DFT results

[optB86b-vdW] spinel ZnCr2O4 (remark: without LO-TO splitting): top optical phonon = 662 cm-1; vs experiment: highest zone-centre phonon 692 cm⁻¹ (cubic spinel, single crystal, Raman scattering)
[revPBE+D3] Ca12Al14O33 (I-4, no. 82) (remark: without LO-TO splitting): top optical phonon = 910 cm-1
[r2SCAN+U] LiNiPO4 (Pnma, no. 62) (remark: without LO-TO splitting): top optical phonon = 1139 cm-1
[BLYP] orthorhombic TbMnO3 (remark: without LO-TO splitting): top optical phonon = 602 cm-1; vs experiment: highest zone-centre phonon 644.4 cm⁻¹ (orthorhombic perovskite, single crystal, 300 K, far-infrared reflectivity)
[r2SCAN+D4] KNb3O8 (Cmcm, no. 63) (remark: without LO-TO splitting): top optical phonon = 997 cm-1
[r²SCAN] zinc blende GaSb (remark: without LO-TO splitting): top optical phonon = 223 cm-1; vs experiment: highest zone-centre phonon 226 cm⁻¹ (by Raman scattering, on a bulk sample)
[MS2] kyawthuite (BiSbO4) (C2/c) (remark: without LO-TO splitting): top optical phonon = 750 cm-1; vs experiment: highest zone-centre phonon 783 cm⁻¹ (powder, Raman)
[BEEF-vdW] ε-FeSi (remark: without LO-TO splitting): top optical phonon = 466 cm-1; vs experiment: highest zone-centre phonon 454 cm⁻¹ (cubic B20, single crystal, 4 K, far-infrared reflectivity)
[SCAN] hexagonal CdS (remark: without LO-TO splitting): top optical phonon = 293 cm-1; vs experiment: CdS (F-43m): highest zone-centre phonon 246 cm⁻¹ (film, 4.1 nm, 100 K, in situ resonant Raman)
[PBE+U] inverse spinel MgFe2O4 (Imma, no. 74) (remark: without LO-TO splitting): top optical phonon = 655 cm-1
[vdW-DF3-opt2] zircon-type HoPO4 (remark: without LO-TO splitting): top optical phonon = 1032 cm-1; vs experiment: highest zone-centre phonon 1057 cm⁻¹ (Raman)
[PET-OMat, harmonic, on a structure that the potential relaxed and DFT didn't] zero-dimensional perovskite Cs4PbBr6 (R-3c, no. 167) (remark: without LO-TO splitting): top optical phonon = 117 cm-1; vs experiment: Cs4PbBr6 (R-3c): highest zone-centre phonon 126 cm⁻¹ (film, Raman spectroscopy)
[vdW-DF-cx] SiP2O7 (Pa-3, no. 205) (remark: without LO-TO splitting): top optical phonon = 1320 cm-1; vs experiment: highest zone-centre phonon 1234 cm⁻¹ (cubic, polycrystal, Ag mode, Raman spectroscopy)
[HSE06] chalcopyrite CuFeS2 (remark: without LO-TO splitting): top optical phonon = 357 cm-1
[r2SCAN+D3] sulvanite Cu3VS4 (remark: without LO-TO splitting): top optical phonon = 453 cm-1
[r2SCANh] cubic BaF2 (remark: without LO-TO splitting): top optical phonon = 244 cm-1; vs experiment: highest zone-centre phonon 240.9 cm⁻¹ (fluorite, single crystal, 300 K, Raman spectroscopy)